Calculated properties

CSi$_{13}$ in R3, No. 146
functional: SCAN
hole mass (harmonic mean over directions): 0.303 m_e

hexagonal gallium phosphide
functional: GFN1-xTB (tight binding)
volume: 22.5 Å³ per atom
measured: GaP (F-43m): volume 20.24 Å³/atom (diffraction)

molybdenum ditelluride, atomically thin sheet, strained +1.6% along both in-plane axes
functional: GGA-PBEsol
work function: 4.62 eV

tantalum disulfide, atomically thin sheet
functional: RPBE
density of states within about 0.2 eV of the Fermi level: 0.772 states/eV per atom

Ru$_2$Rh in C2/c, No. 15, -1.2% uniaxial deformation along [001]
functional: PET-OMat-S (machine-learned potential)
volume: 13.8 Å³ per atom

Ag2I3 in R-3c, at 8 GPa
functional: GGA-PBE
volume: 27.2 Å³ per atom

Ni$_2$CuSn in P3m1, No. 156, biaxially strained by -3% in the (0001) plane
functional: r²SCAN
density of states within about 0.4 eV of the Fermi level: 0.518 states/eV per atom
energy relative to the unstrained cell: 25.32 meV/atom
mean in-plane stress, positive in tension: -10.65 GPa

Y2Sc5InN8 in C222
functional: r²SCAN
hole mass (harmonic mean over directions): 0.402 m_e

Mo2SeTe3 in P3m1
functional: rev-vdW-DF2
volume: 24.0 Å³ per atom

silicon in Pm$\bar{3}$m, No. 221, under an applied pressure of 10 GPa
functional: DFT-LDA
calculated band gap: 0.00 eV
measured: Si (diamond cubic, Fd-3m) at ambient pressure: band gap 1.12 eV (300 K, absorptance spectroscopy with Tauc analysis)

PbSiGe$_2$ in P3m1, No. 156
functional: GGA-PBE
density of states within about 0.2 eV of the Fermi level: 0.221 states/eV per atom
mean Fermi velocity: 4.312 10⁵ m/s

CoZn in P6/mmm, spins ferromagnetic
functional: GGA-PBE
density of states within about 0.4 eV of the Fermi level: 0.769 states/eV per atom
spin polarisation near the Fermi level: -46.52 %
largest spin moment on one atom: 1.363 μB